Calculated properties

- strontium hydride iodide (SrHI) in P4/nmm: r²SCAN volume per atom 27.4 A^3/atom; vs observed: volume = 26.91 Å³/atom (diffraction)
- ordered Na0.5Li0.5I in Pna2_1: r2SCAN+rVV10 minimum optical phonon frequency at q = 0 21 1/cm, ω_max(Γ) with LO–TO splitting 319 1/cm
- Li3Br2Cl in P-3m1: r²SCAN volume per atom 19.3 A^3/atom
- lanthanum sulfide bromide (LaSBr) in Pmn2_1: GGA-PBE static k value 13.5
- HfTl2F6 in Fm-3m: r²SCAN formation energy -3.11 eV/atom
- Mg3NiPd2Sn3 in I-4m2: r2SCAN, for the best-conducting or the mean polarisation (remark: above a zero of ε1 at 2.76 eV that is too damped to count) lowest plasmon energy for the most conductive or the average polarisation 14.46 eV
- ThLi4Ge2 in R-3m, temperature: 300, doping: 20: scattering in proportion to the density of states in r2SCAN with spin-orbit coupling Seebeck coefficient at 300 K and an electron concentration of 10²⁰ cm⁻³ with a scattering rate proportional to the density of states -9 uV/K, p-type Seebeck coefficient S (10²⁰ cm⁻³, 300 K, DOS-proportional scattering) -9 uV/K
- RuZrSb in P6_3mc, element: Sb: PBEsol, harmonic lowest Γ-point optical phonon frequency (PBEsol, negative if imaginary) 97 1/cm, highest zone-centre vibrational frequency in PBEsol neglecting LO–TO splitting 213 1/cm, PBEsol frequency of the softest cell-doubling mode (negative values denote imaginary modes) 38 1/cm, GGA-PBEsol frequency of the leading phonon instability (negative, 0 if absent) 0 1/cm, ω_max (PBEsol phonons) 224 1/cm, average phonon wavenumber in GGA-PBEsol 149 1/cm
- Cd2PCl2 in P2_1/c: r2SCAN+rVV10 volume per atom 23.6 A^3/atom; vs observed: volume = 23.90 Å³/atom (diffraction)
- InTlCs2Cl6 in P2_1/c: r2SCAN+rVV10 mass density 4.03 g/cc, energy above the convex hull of competing phases 14 meV atom⁻¹, E_coh per atom 3.27 eV/atom
- InBi2S4Cl in C2/m: r2SCAN+rVV10, averaged at 300 K direction-averaged hole mass 2.00 m₀
- Bi2IrCoZr2 in I-42d: r2SCAN+rVV10 electron effective mass 1.38 m₀
- CuGeSe2Br in P2_1/m: r2SCAN+D4 mass density 4.90 g/cc, electronic density of states at the Fermi level N(E_F) 0.095 per eV per atom
- SnHgI2 in P-3m1: r2SCAN+rVV10 magnetic moment per atom 0.00 μB per atom
- GeO2 in I-42d: a fit to the RPA's screening (on r2SCAN's bands) inverse screening length 1.31 Å⁻¹
- TlCaSr4Ge2 in I4/mcm: r²SCAN (remark: the magnetic order is undecided) magnetic moment per atom 0.00 μB per atom
- Ti3O5 in C2/m: r²SCAN mass density 4.29 g/cc, electronic density of states at the Fermi level N(E_F) 0.39 per eV per atom; vs observed: density = 4.24 g/cm³ (monoclinic, X-ray density)
- θ-CuAl2 in I4/mcm, compare: structure: PBEsol against the same structure PBEsol energy relative to the lower-energy structure in its trial report 9 meV atom⁻¹
- CuNa2CsO2 in Pnnm, temperature: 300: r²SCAN τ_4ph⁻¹/τ_tot⁻¹ for heat-carrying modes (r2SCAN-BTE, T = 300 K) 16 %, phonon MFP at 50% of cumulative κ_L at 300 K from the Boltzmann transport equation with r2SCAN 3.3 nm
- strontium aluminate (SrAl2O4) in I-4: r²SCAN volume per atom 14.6 A^3/atom; vs observed: SrAl2O4 (P21): volume = 13.71 Å³/atom (diffraction)
- W3Re2B4C3 in P3m1: r²SCAN formation energy -0.27 eV/atom
- Li2RuP2 in P4/mbm: r²SCAN volume per atom 13.8 A^3/atom
- BaAgBi in P63/mmc: HSE calculated band gap E_g 0.00 eV
- ZrAlTe in P4/nmm: r²SCAN volume per atom 22.5 A^3/atom